Hf3Zr2N5 in R-3m, neutral O interstitial defect, 40-atom cell, from the pure elements / MACE-MPA-0 (machine-learned potential) / energy of formation: -0.65 eV
MgTa2O6 in P42/mnm / HSE06@PBE / computed lowest direct bandgap: 4.831 eV; vs lab value: band gap = 4.28 eV (absorption edge in optical transmission)